Simulation summary

When HgTe (space group F-43m) (+2% uniaxial strain along [111]) is calculated with DFT-r2SCAN (remark: without LO-TO splitting), the maximum zone-center phonon frequency (no LO-TO splitting) is 99 cm-1. Experimentally, HgTe (zinc blende, F-43m) has a highest zone-centre phonon of 116 cm⁻¹ (film, 1.5 K, resonant Raman scattering).

We ran DFT-HSE06 on Al₂In (space group #12) (remark: without LO-TO splitting) and found that its maximum zone-center phonon frequency (no LO-TO splitting) is 280 cm-1.

When strontium hexafluorosilicate (SrSiF₆) (space group #148) is calculated with DFT-PBEsol (remark: without LO-TO splitting), the maximum zone-center phonon frequency (no LO-TO splitting) is 696 cm-1.

When Rh2O3(II)-type indium oxide (ε = +1.5% along [010], all other strain components zero) is calculated with DFT-PBEsol (remark: without LO-TO splitting), the maximum zone-center phonon frequency (no LO-TO splitting) is 586 cm-1. As measured, In2O3 (Ia-3) has a highest zone-centre phonon of 636 cm⁻¹ (at 10 K, by Raman spectroscopy, on a single crystal).

We ran MACE-MPA-0 (machine-learned potential) on ordered IrIn₀.₅Al₀.₅ (space group #123) (remark: without LO-TO splitting) and found that its maximum zone-center phonon frequency (no LO-TO splitting) is 313 cm-1.

We ran PET-OMAD-S (machine-learned potential) on Ta3NbRh4In2 (space group Amm2) (-0.8% biaxial strain in the (010) plane) (remark: without LO-TO splitting) and found that its maximum zone-center phonon frequency (no LO-TO splitting) is 228 cm-1.

When LuWO₄ (space group #13) (+2.4% biaxial strain parallel to (010)) is calculated with MACE-MPA-0 (machine-learned potential) (remark: without LO-TO splitting), the maximum zone-center phonon frequency (no LO-TO splitting) is 683 cm-1.

When InSbS3 (space group Cmc21) is calculated with r2SCAN+D3(BJ) (remark: without LO-TO splitting), the maximum zone-center phonon frequency (no LO-TO splitting) is 319 cm-1.

We ran DFT-PBEsol on K₄ZnSb₂ (space group #166) (remark: without LO-TO splitting) and found that its maximum zone-center phonon frequency (no LO-TO splitting) is 280 cm-1.

When ScIr₂In (space group #225) is calculated with DFT (LDA) (remark: without LO-TO splitting), the maximum zone-center phonon frequency (no LO-TO splitting) is 258 cm-1.

When magnesium nitride (Mg₃N₂) (space group #194) is calculated with HSE12 (remark: without LO-TO splitting), the maximum zone-center phonon frequency (no LO-TO splitting) is 706 cm-1.

We ran DFT-PBEsol on Mg4SeTe3 (space group R3m) (-1.6% biaxial strain in the (0001) plane) (remark: without LO-TO splitting) and found that its maximum zone-center phonon frequency (no LO-TO splitting) is 309 cm-1.

We ran DFT-r2SCAN on K2NaH2F (space group Cm) (-1.2% biaxial strain in the (001) plane) (remark: without LO-TO splitting) and found that its maximum zone-center phonon frequency (no LO-TO splitting) is 919 cm-1.

When LiCuC₂ (space group #123) is calculated with DFT-r2SCAN (remark: without LO-TO splitting), the maximum zone-center phonon frequency (no LO-TO splitting) is 2016 cm-1.

We ran DFT-PBEsol on TiAu4Al (space group Cmmm) (remark: without LO-TO splitting) and found that its maximum zone-center phonon frequency (no LO-TO splitting) is 236 cm-1.

We ran DFT-r2SCAN on CsGaSe₂-mC16 (space group #15) (constrained to the CsAlSe₂ lattice) (remark: without LO-TO splitting) and found that its maximum zone-center phonon frequency (no LO-TO splitting) is 292 cm-1.

When ordered CsCo₂Se₁.₅S₀.₅ (space group #38) is calculated with DFT-PBEsol (remark: without LO-TO splitting), the maximum zone-center phonon frequency (no LO-TO splitting) is 350 cm-1.

We ran SevenNet-0 (machine-learned potential) on SrClBr (space group #166) (constrained to the BaClBr lattice) (remark: without LO-TO splitting) and found that its maximum zone-center phonon frequency (no LO-TO splitting) is 154 cm-1.

When GaAlSb2 (space group P21/m) is calculated with DFT (LDA) (remark: without LO-TO splitting), the maximum zone-center phonon frequency (no LO-TO splitting) is 328 cm-1.

We ran MACE-MPA-0 (machine-learned potential) on Cr₂Mn₃Al (space group #123) (remark: without LO-TO splitting) and found that its maximum zone-center phonon frequency (no LO-TO splitting) is 271 cm-1.

When C11b Cr₂Al (space group #139) (+2% uniaxial deformation along [100]) is calculated with BEEF-vdW (remark: without LO-TO splitting), the maximum zone-center phonon frequency (no LO-TO splitting) is 382 cm-1.

We ran DFT-r2SCAN on B₅As₂Sb₃ (space group #44) (remark: without LO-TO splitting) and found that its maximum zone-center phonon frequency (no LO-TO splitting) is 665 cm-1.

When MoCr7 (space group I4/mmm) (+1% biaxial strain in the (001) plane) is calculated with MACE-MPA-0 (machine-learned potential) (remark: without LO-TO splitting), the maximum zone-center phonon frequency (no LO-TO splitting) is 309 cm-1.

When MnIn₂S₂Se₂ (space group #1) is calculated with DFT-r2SCAN (remark: without LO-TO splitting), the maximum zone-center phonon frequency (no LO-TO splitting) is 310 cm-1.